At the GGA-PBE level, Li$_2$PtSn (F-43m) shows a mean atomic volume of 16.1 Å³/atom.

At the HSE (33% exact exchange) defect energies in mass action level, SnS–SnSe alloy (30% SnSe) doped with Na to 10^18.4 cm⁻³ and grown at 300 °C at anion share 1 (remark: an upper limit) shows a log10 of the compensating charge concentration in cm⁻³ of 12.

According to VASP (PBEsol with hybrid band edges), 10^17.75 cm⁻³ P-doped ZnTe from growth at 1000 °C and anion share 0.2 has a base-10 logarithm of the hole concentration per cm³ of 17.66, a log10 of the compensating charge concentration in cm⁻³ of 15.45 and a supersaturation of the dopant of -0.831 eV.

At the VASP (PBEsol) level, ZnTe alloyed with 1% ZnSe, co-doped with 10^19.93 cm⁻³ P and 10^19.3 cm⁻³ Cl and grown at 1000 °C with an anion share of 0.32 shows a base-10 logarithm of the hole concentration per cm³ of 19.81, an acceptor depth of 0.0453 eV, a log₁₀ of the solute saturation concentration in cm⁻³ of 20.30 and a supersaturation of the dopant of 0.176 eV.

At the r²SCAN level, the (110) surface of chalcopyrite CuGaS2 (I-42d) shows an ionisation energy of 5.49 eV.

According to a learned potential, on a structure that the potential relaxed and DFT didn't, Pt3SiAs (Cmcm) has a V$_{MLIP}$ (MLIP-relaxed geometry, not DFT-relaxed) of 16.06 Å³/atom, an energy of formation ΔE$_f$ from a machine-learned interatomic potential at the geometry optimized with that potential rather than DFT of -0.332 eV atom⁻¹ and a machine-learned force field energy above the hull of competing phases (MLFF-optimised geometry, not optimised by DFT) of 238 meV atom⁻¹.

At the HSE06, with the vacuum from r2SCAN+rVV10 level, a (0001)-oriented CaBiO$_2$Cl surface (R-3m) shows an ionisation energy calculated with HSE06 of 9.46 eV and a HSE06 electron affinity of the most stable surface of 6.28 eV.

According to r²SCAN, SrSn$_3$S$_4$ (Cmc2$_1$) has an E$_f$ of -0.97 eV atom⁻¹.

According to VASP (PBE, half hole), the O-bridged dimer NC–Si–O–Si(O)–CH$_3$ (strain ε = +1.5%) has a N 1s XPS peak shift of -0.90 eV and a Si 2p chemical shift for the right-hand atom of 1.37 eV.

According to r²SCAN, Pd$_5$InP (P4/mmm) has a mean atomic volume of 15.5 Å³/atom.

According to HSE06 momentum matrix elements and transition energies, P–Be in Al6Ga30N36 has a radiative capture coefficient for electrons of 0.838 10⁻¹³ cm³/s.

At the HSE06+D3 level, Zn$_2$TaN$_3$ (Cmc2$_1$) shows a computed band gap of 3.58 eV. Experimentally, Zn2TaN3 (alloy, P63mc) has a band gap of 2.4 eV (film, UV-Vis absorption).

According to r²SCAN, Ba$_2$AuAl (Amm2) has a mean atomic volume of 35.5 Å³/atom.

At the r²SCAN level, W3ReSiAs5 (Cm) shows an energy above the lowest-energy combination of other phases of 22 meV atom⁻¹ and a density of states at the Fermi level of 0.28 per eV per atom.

According to DD-r2SCANH, glaserite-type K$_3$NaCr$_2$O$_8$ has a DD-r²SCANH direct–fundamental gap difference E$_g$,dir − E$_g$ of 0.04 eV.

According to r²SCAN, a (001)-oriented NbRuB surface (Pmma) has a surface energy γ of 3.13 J/m².